Computed values

- TiMo (space group No. 11): GGA-PBE atomic volume 16.1 A^3/atom
- ordered InSb0.25As0.75 (space group No. 215): PET-OMat-S (machine-learned potential) atomic volume 31.3 A^3/atom
- In3Ga2Al3P7N (space group Cm): vdW-DF atomic volume 22.4 A^3/atom
- ordered Si0.5Sn0.125Ge0.375 (space group No. 215): GFN1-xTB (tight binding) atomic volume 24.0 A^3/atom
- AuSbTe2 (space group No. 160): PET-MAD-S 1.6 (machine-learned potential) atomic volume 27.6 A^3/atom
- ordered Si0.75Ge0.25 (space group No. 115): DFT-LDA atomic volume 20.5 A^3/atom
- Co3Ge2Se2 (space group R-3m): WC atomic volume 14.7 A^3/atom
- Sr2ZrSnO6 (space group No. 225): r²SCAN atomic volume 13.8 A^3/atom
- NaAlGe (space group No. 129): PET-OMAD-S (machine-learned potential) atomic volume 21.1 A^3/atom; vs measured: volume = 21.46 Å³/atom (diffraction)
- Co2TiSnO6 (space group No. 146): PET-OMat-S (machine-learned potential) atomic volume 11.2 A^3/atom
- Na2AgAl3O6 (space group No. 12): MACE-MPA-0 (machine-learned potential) atomic volume 10.3 A^3/atom
- ordered Mo0.5W0.5O3 (space group No. 99): r²SCAN atomic volume 14.1 A^3/atom
- Al3InP2As2 (space group Fmm2): GFN1-xTB (tight binding) atomic volume 22.5 A^3/atom
- Cs2Pd2PtSe4 (space group Fmmm): DFT-LDA atomic volume 26.8 A^3/atom
- WPdSi (space group No. 189): PET-OMat-S (machine-learned potential) atomic volume 14.5 A^3/atom
- Pb4SnS2Te3 (space group No. 166): MACE-MPA-0 (machine-learned potential) atomic volume 31.5 A^3/atom
- YSc4N5 (space group No. 12): GGA-PBEsol atomic volume 11.8 A^3/atom
- Zn3PbSn2As2P4 (space group I212121): PET-MAD-S 1.6 (machine-learned potential) atomic volume 23.9 A^3/atom
- Na2GeS3 (space group No. 36): r²SCAN atomic volume 24.8 A^3/atom
- FeCo3PdNi3 (space group No. 99): MACE-MPA-0 (machine-learned potential) atomic volume 11.7 A^3/atom
- carobbiite (potassium fluoride): GGA-PBE atomic volume 19.8 A^3/atom; vs measured: volume = 19.11 Å³/atom (diffraction)
- Li4NiPdAs4 (space group No. 12): PET-OMat-S (machine-learned potential) atomic volume 17.7 A^3/atom
- ordered Ga0.25Sc0.75N (space group No. 8): GGA-PBE atomic volume 13.2 A^3/atom
- ordered Sn0.125Si0.875 (space group No. 215): PET-OMAD-S (machine-learned potential) atomic volume 21.6 A^3/atom
- In4Ga2ScAlN8 (space group C2): GGA-PBE atomic volume 14.0 A^3/atom
- alpha-NaFeO2-type potassium bismuth sulfide: PET-OMAD-S (machine-learned potential) atomic volume 26.6 A^3/atom; vs measured: volume = 27.18 Å³/atom (293 K, diffraction)
- TiGe3O8 (space group No. 156): WC atomic volume 22.3 A^3/atom
- Cd9ZnHg2S12 (space group Cm): Stillinger-Weber (force field) atomic volume 24.4 A^3/atom
- iron platinum (space group No. 166): EAM (force field) atomic volume 12.6 A^3/atom; vs measured: FePt (P4/mmm): volume = 13.80 Å³/atom (diffraction)
- Ga3InO6 (space group P1): MACE-MPA-0 (machine-learned potential) atomic volume 12.2 A^3/atom
- lithium aluminum hydride (space group No. 215): PET-MAD-S 1.6 (machine-learned potential) atomic volume 10.8 A^3/atom; vs measured: LiAlH4 (P21/c): volume = 11.47 Å³/atom (diffraction)
- K2CdZnBi2 (space group No. 187): r²SCAN atomic volume 35.6 A^3/atom